Simulation summary

La2Rh2Ga in No. 71 was studied in r2SCAN meta-GGA, where its bulk modulus K equals 93 GPa.
Y3Au4Si4 in No. 71 was studied in r2SCAN meta-GGA, where its bulk modulus K equals 119 GPa.
Cs3GeF7 in No. 127 was studied in r2SCAN meta-GGA, where its bulk modulus K equals 26 GPa.
BaTe2O6 in Cmcm was studied in r2SCAN meta-GGA, where its bulk modulus K equals 87 GPa. Experimentally, BaTe2O6 (Cmcm) has a bulk modulus of 88 GPa (synchrotron X-ray diffraction in a diamond-anvil cell).
Within r2SCAN meta-GGA, YScMn2Si2C in Cm is found to have a bulk modulus K of 105 GPa.
C5H8N4O4 in No. 9 was studied in r2SCAN+rVV10, where its bulk modulus K equals 21 GPa.
Within r2SCAN meta-GGA, LaMn6As4 in No. 187 is found to have a bulk modulus K of 72 GPa.
Within r2SCAN meta-GGA, B19 VPt is found to have a bulk modulus K of 223 GPa.
LaCuGa3 in I4mm was studied in r2SCAN meta-GGA, where its bulk modulus K equals 87 GPa.
Sr2Ca3Pd2 in C2/m was studied in r2SCAN meta-GGA, where its bulk modulus K equals 25 GPa.
Ni9Ge2Si in No. 123 was studied in r2SCAN meta-GGA, where its bulk modulus K equals 223 GPa.
Within r2SCAN meta-GGA, Ni9Al2Sb in P4/mmm is found to have a bulk modulus K of 197 GPa.